Calculated properties

MnAsTe₃ [C2/m], constrained to the MnPTe₃ lattice by r²SCAN+rVV10 => magnetization M 0.00 Bohr magnetons per atom
Tl2MnSiO5 [P4/nmm] by r2SCAN meta-GGA => magnetization M 0.00 Bohr magnetons per atom
Cr3O4 [Fd-3m], at 8 GPa by rev-vdW-DF2 => magnetization M 0.29 Bohr magnetons per atom
WCrO6 [P4/mmm] by PBEsol+U => magnetization M 0.02 Bohr magnetons per atom
CrS₂ [I4̄2d] by DFT-LDA (remark: doubtful: the cells may be in different spin or electronic states, so their differences needn't come from the stated change) => magnetization M 0.64 Bohr magnetons per atom
CrH2 [Fm-3m] by DFT (PBE) (remark: not the ground state) => magnetization M 0.29 Bohr magnetons per atom
Tl4TiCrO6 [C2/c] by PBE+U => magnetization M 0.25 Bohr magnetons per atom
cubic perovskite SrMnO₃ by r2SCAN meta-GGA (remark: not the ground state) => magnetization M 0.61 Bohr magnetons per atom
Fe5Co4Ni [R-3m] by rSCAN => magnetization M 2.27 Bohr magnetons per atom; vs experimental value: Fe5Co4Ni (alloy, Im-3m): saturation moment per atom = 2.126 μB (300 K, VSM saturation at room temperature)
WReS₂Se₂ [P6̄m2], external pressure of 4 GPa by DFT-LDA => magnetization M 0.00 Bohr magnetons per atom
RuRhCo2 [P3m1], -1.5% biaxial strain in the (0001) plane by DFT (PBE) => magnetization M 0.79 Bohr magnetons per atom
Bi₂RuFeO₆ [R3], ε_[0001] = -0.8%, uniaxial by DFT (PBE) (remark: doubtful) => magnetization M 0.39 Bohr magnetons per atom
VSnS₄ [Cmmm], external pressure of 3 GPa by SCAN => magnetization M 0.18 Bohr magnetons per atom
VTiSSe₃ [P3m1] by rev-vdW-DF2 => magnetization M 0.16 Bohr magnetons per atom
Ag2GaVTe4 [I-4], +3% uniaxial strain along [001] by DFT-LDA => magnetization M 0.25 Bohr magnetons per atom
L12-ordered NiPt₃ by AM05 (remark: doubtful) => magnetization M 0.30 Bohr magnetons per atom
calcite-type NiCO₃ by optB88-vdW => magnetization M 0.00 Bohr magnetons per atom
TiVO₄ [Pc], under +3.38% shear between [001] and [010] by r2SCAN meta-GGA => magnetization M 0.17 Bohr magnetons per atom
Co₃Pt₂Pd [P4/mmm], ε_[110] = +1.6%, uniaxial by DFT (PBE) => magnetization M 1.11 Bohr magnetons per atom
MnP-type FeAs [Pnma], ε_biax = -2.4% in the (010) plane by r2SCAN meta-GGA => magnetization M 0.00 Bohr magnetons per atom
VHfSSe₃ [P3m1] by DFT-LDA => magnetization M 0.15 Bohr magnetons per atom
Cs₄MnNi₃F₁₂ [R3̄m] by PBEsol+U => magnetization M 0.55 Bohr magnetons per atom
V₂TaNbO₈ [C2/m], ε_biax = +3% in the (100) plane, all other strains zero by DFT-LDA => magnetization M 0.31 Bohr magnetons per atom
MnNbSi₂ [P2₁], +1.6% uniaxial deformation along [010], cell otherwise fixed by DFT (PBEsol) => magnetization M 0.28 Bohr magnetons per atom
Re₄Se₅Te₃ [P3m1] by PBE+D3(BJ) => magnetization M 0.04 Bohr magnetons per atom
HfVAsP [Imm2], constrained to the TaVAsP lattice by DFT (PBE) => magnetization M 0.09 Bohr magnetons per atom
FeCo₃PtNi₃ [P4mm], ε_[001] = +2%, uniaxial by DFT (PBE) => magnetization M 1.28 Bohr magnetons per atom
rutile VO₂ [P4₂/mnm], initial structure: rutile by DFT (PBE) => magnetization M 0.33 Bohr magnetons per atom
CuZn₅O₆ [P3m1], under +0.75% shear between [112̄0] and [0001] by DFT (PBEsol) => magnetization M 0.03 Bohr magnetons per atom
AgCrS2 [R3m], -1% uniaxial strain along [0001] by r2SCAN meta-GGA => magnetization M 0.75 Bohr magnetons per atom
BaV3O6 [R3m] by r2SCAN meta-GGA => magnetization M 0.50 Bohr magnetons per atom
La₄AgMnO₈ [Cmmm] by PBE+U => magnetization M 0.00 Bohr magnetons per atom